formula & space group & system & method & remark & result & measured \\
\hline
rhombohedral LiScTe$_{2}$ & R-3m & - & PBEsol & doubtful & average ε$_{∞}$ 11.74; orientationally averaged refractive index in the long-wavelength limit 3.426 & - \\
monoclinic CaBiF$_{5}$ & C2/c & - & r2SCAN & - & average ε$_{∞}$ 2.878; orientationally averaged refractive index in the long-wavelength limit 1.697 & - \\
tetragonal LiSr$_{2}$AgO$_{4}$ & P4/mmm & - & PBEsol & doubtful & average ε$_{∞}$ 4.826; orientationally averaged refractive index in the long-wavelength limit 2.197 & - \\
rhombohedral CaLa$_{2}$SnO$_{6}$ & R3 & - & PBEsol+D3(BJ) & - & average ε$_{∞}$ 4.466; orientationally averaged refractive index in the long-wavelength limit 2.113; birefringence (n$_{e}$ − n$_{o}$) -0.078 & - \\
cubic BAs & F-43m & at 12 GPa & r2SCAN & - & average ε$_{∞}$ 9.083; orientationally averaged refractive index in the long-wavelength limit 3.014; birefringence (n$_{e}$ − n$_{o}$) 0.000 & BAs (F-43m) at ambient pressure: refractive index = 3.29 (at 657 nm, Fabry-Perot interference) \\
hexagonal KBrCl$_{2}$ & P6$_{3}$/mmc & - & r2SCAN & - & average ε$_{∞}$ 2.509; orientationally averaged refractive index in the long-wavelength limit 1.584; birefringence (n$_{e}$ − n$_{o}$) 0.546 & - \\
A-type La$_{2}$O$_{3}$ & - & +1.5% uniaxial strain along [11-20] & r2SCAN+D3(BJ)-ATM & - & average ε$_{∞}$ 4.450; orientationally averaged refractive index in the long-wavelength limit 2.110 & unstrained La2O3 (P-3m1): electronic permittivity = 4 (from refractive index squared), refractive index = 2 \\
hexagonal CdHOBr & P6$_{3}$mc & - & HLE16 & - & average ε$_{∞}$ 3.102; orientationally averaged refractive index in the long-wavelength limit 1.761; birefringence (n$_{e}$ − n$_{o}$) -0.059 & - \\
rhombohedral NaLi$_{2}$Ag$_{3}$C$_{6}$ & R32 & - & PBEsol & - & average ε$_{∞}$ 4.334; orientationally averaged refractive index in the long-wavelength limit 2.082 & - \\
orthorhombic Cs$_{2}$Se & Fdd2 & - & PBEsol & - & average ε$_{∞}$ 3.978; orientationally averaged refractive index in the long-wavelength limit 1.994; lowest zone-center optical phonon frequency (negative if imaginary) 14.56 cm-1 & - \\
K2Na2GeO4 & C2/m & on the lattice of K2Na2SnO4 & r2SCAN & doubtful & average ε$_{∞}$ 3.463; orientationally averaged refractive index in the long-wavelength limit 1.861 & - \\
monoclinic Na$_{2}$LaBiTeS$_{3}$ & Pm & - & r2SCAN & - & average ε$_{∞}$ 6.709; orientationally averaged refractive index in the long-wavelength limit 2.590 & - \\
monoclinic LaWN$_{3}$ & P2$_{1}$/m & on the lattice of YWN3 & PBEsol & doubtful & average ε$_{∞}$ 7.939; orientationally averaged refractive index in the long-wavelength limit 2.818 & - \\
Ca2AlTaO6 & Fm-3m & - & AM05 & - & average ε$_{∞}$ 4.408; orientationally averaged refractive index in the long-wavelength limit 2.100; birefringence (n$_{e}$ − n$_{o}$) 0.000 & - \\
tetragonal ordered In$_{0.4}$Al$_{0.6}$P$_{0.2}$As$_{0.8}$ & I-4m2 & at 8 GPa & PBEsol & doubtful & average ε$_{∞}$ 10.18; orientationally averaged refractive index in the long-wavelength limit 3.191 & - \\
AuSbO2 & P21/m & - & PBEsol & - & average ε$_{∞}$ 8.518; orientationally averaged refractive index in the long-wavelength limit 2.918 & - \\
YBiS3 & P21/m & - & r2SCAN & doubtful & average ε$_{∞}$ 8.374; orientationally averaged refractive index in the long-wavelength limit 2.894 & - \\
tetragonal Rb$_{2}$NbSeCl$_{5}$ & I4mm & - & PBEsol & - & average ε$_{∞}$ 3.786; orientationally averaged refractive index in the long-wavelength limit 1.946 & - \\
orthorhombic BeCdO$_{2}$ & Pmn2$_{1}$ & - & PBEsol & doubtful & average ε$_{∞}$ 5.016; orientationally averaged refractive index in the long-wavelength limit 2.240 & - \\
triclinic ordered Al$_{0.5}$InGa$_{0.5}$SSe$_{2}$ & P1 & - & r2SCAN & - & average ε$_{∞}$ 5.966; orientationally averaged refractive index in the long-wavelength limit 2.443 & - \\
KMg4Sb3 & P4/mmm & - & PBEsol & doubtful & average ε$_{∞}$ 9.754; orientation-averaged phonon thermal conductivity at 300 K 1.279 W/m-K; in-plane (⊥ c) lattice thermal conductivity at 300 K 1.745 W/m-K; c-axis phonon thermal conductivity κ$_{ph}$ at T = 300 K 0.347 W/m-K; κ$_{l}$,avg (300 K, no isotope scattering) 1.328 W/m-K; orientationally averaged refractive index in the long-wavelength limit 3.123 & - \\
rhombohedral YWN$_{3}$ & R3c & - & LDA & - & average ε$_{∞}$ 12.53; orientationally averaged refractive index in the long-wavelength limit 3.539 & - \\
monoclinic K$_{2}$HfCl$_{2}$I$_{4}$ & C2/m & - & r2SCAN & - & average ε$_{∞}$ 3.495; orientationally averaged refractive index in the long-wavelength limit 1.869 & - \\
monoclinic ordered PtSn$_{0.5}$Si$_{0.5}$S & P2$_{1}$ & - & r2SCAN & - & average ε$_{∞}$ 15.34; orientationally averaged refractive index in the long-wavelength limit 3.917 & - \\
orthorhombic Ba$_{2}$WO$_{5}$ & Pnma & +3.6% uniaxial strain along [100] & r2SCAN+D3(BJ) & - & average ε$_{∞}$ 4.149; orientationally averaged refractive index in the long-wavelength limit 2.037 & - \\
monoclinic Si$_{2}$Se$_{3}$O & C2 & - & r2SCAN & - & average ε$_{∞}$ 4.797; orientationally averaged refractive index in the long-wavelength limit 2.190 & - \\
Ag2CuTaTe4 & P-42m & at 6 GPa & PBEsol & doubtful & average ε$_{∞}$ 11.40; orientationally averaged refractive index in the long-wavelength limit 3.377 & - \\
monoclinic Na$_{2}$LiVS$_{2}$Se$_{2}$ & P2 & - & r2SCAN & - & average ε$_{∞}$ 2.682; orientationally averaged refractive index in the long-wavelength limit 1.638 & - \\
tetragonal ordered SrS$_{0.2}$Se$_{0.8}$ & I4/mmm & at 2 GPa & r2SCAN+D4 & - & average ε$_{∞}$ 4.688; orientationally averaged refractive index in the long-wavelength limit 2.165; birefringence (n$_{e}$ − n$_{o}$) -0.002 & - \\
Pb2O3 & R-3 & - & LDA & - & average ε$_{∞}$ 6.854; orientationally averaged refractive index in the long-wavelength limit 2.618 & - \\
Ca2CdH6 & Fm-3m & - & r2SCAN & doubtful & average ε$_{∞}$ 6.061; orientationally averaged refractive index in the long-wavelength limit 2.462 & - \\
monoclinic NaLiSnO$_{3}$ & C2 & - & AM05 & - & average ε$_{∞}$ 3.090; orientationally averaged refractive index in the long-wavelength limit 1.758 & - \\